{"formula": "Ni3Ag3Al2", "sg": "R3m", "case": "at 20 GPa", "xc": "EAM (force field)", "volume [Å³/atom]": 12.8}
{"formula": "sanmartinite (WZnO4)", "case": "+0.75% [100] uniaxial strain", "xc": "PBEsol", "static permittivity": 18.5, "measured": "unstrained WZnO4 (P2/c): static permittivity 16.6"}
{"formula": "TaTiC2", "sg": "P4/mmm", "xc": "PBEsol", "remark": "without LO-TO splitting", "top optical phonon [cm-1]": 640}
{"formula": "Nb4CN3", "sg": "No. 8", "xc": "SCAN", "density of states within about 0.4 eV of the Fermi level [states/eV per atom]": 0.331}
{"formula": "Bi2NaRbF8", "sg": "No. 10", "xc": "WC", "volume [Å³/atom]": 16.5}
{"formula": "CuVCl2F", "sg": "No. 10", "xc": "LDA", "remark": "not the ground state", "net moment [μB/atom]": 0.60}
{"formula": "ordered GeS0.25Se0.75", "sg": "No. 6", "case": "(001) biaxial strain, ε∥ = -2.4%, ε⊥ = 0", "xc": "rev-vdW-DF2", "computed band gap [eV]": 0.31, "measured": "GeS0.25Se0.75 (alloy, Pnma): band gap 1.27 eV (nanostructure, diffuse reflectance)"}
{"formula": "Fe2Pt3Ni3", "sg": "P4mm", "case": "+2% uniaxial strain along [001], other dimensions held", "xc": "EAM (force field)", "energy relative to the unstrained cell [meV/atom]": 2.766, "uniaxial stress, positive in tension [GPa]": 3.583}
{"formula": "PdPtGe2", "sg": "No. 26", "xc": "SevenNet-l3i5 (machine-learned potential)", "energy of formation [eV/atom]": -0.48}
{"formula": "Ru2TaTi", "sg": "No. 123", "case": "+2% strain along [001], no Poisson relaxation", "xc": "PBE", "remark": "without LO-TO splitting", "top optical phonon [cm-1]": 261}
{"formula": "wurtzite MgTe", "case": "+3% [1-100] uniaxial strain", "xc": "PBEsol", "lowest optical phonon at the zone centre (negative if imaginary) [cm⁻¹]": 36.22, "mean electronic relative permittivity": 5.588, "long-wavelength refractive index (mean over directions)": 2.364}
{"formula": "GaAlN2", "sg": "Pmc21", "case": "-1% uniaxial strain along [010]", "xc": "PBE", "computed band gap [eV]": 2.89}